Benchmark for pyrite-type MnTe2 (Pa-3)

Density
- measured: 6.15 g/cm³ (from lattice constant)
- calculated, r2SCAN+rVV10: 6.28 g/cm³
- calculated, r2SCAN meta-GGA: 6.13 g/cm³

Volume
- measured: 27.89 Å³/atom (diffraction)
- calculated, DFT-LDA: 20.55 Å³/atom
- calculated, vdW-DF-cx: 22.4 Å³/atom
- calculated, HSE06 hybrid DFT: 28.42 Å³/atom
- calculated, DFT (PBE): 24.11 Å³/atom
- calculated, PBE0: 28.46 Å³/atom
- calculated, PET-OMATPES (a learned potential that was trained on r2SCAN), at its own relaxed structure and not DFT's: 28.63 Å³/atom
- calculated, DFT (PBEsol): 21.5 Å³/atom
- calculated, r2SCAN0: 28.76 Å³/atom
- calculated, vdW-DF3-opt2: 22.89 Å³/atom
- calculated, r2SCANh: 28.43 Å³/atom
- calculated, HSEsol: 27.3 Å³/atom
- calculated, rVV10: 25.61 Å³/atom
- calculated, r2SCAN meta-GGA: 28 Å³/atom
- calculated, B3LYP: 30.3 Å³/atom

Highest zone-center phonon (calculated without LO-TO splitting)
- measured: 183 cm⁻¹ (single crystal, polarised Raman scattering)
- calculated, r2SCAN+rVV10: 174 cm⁻¹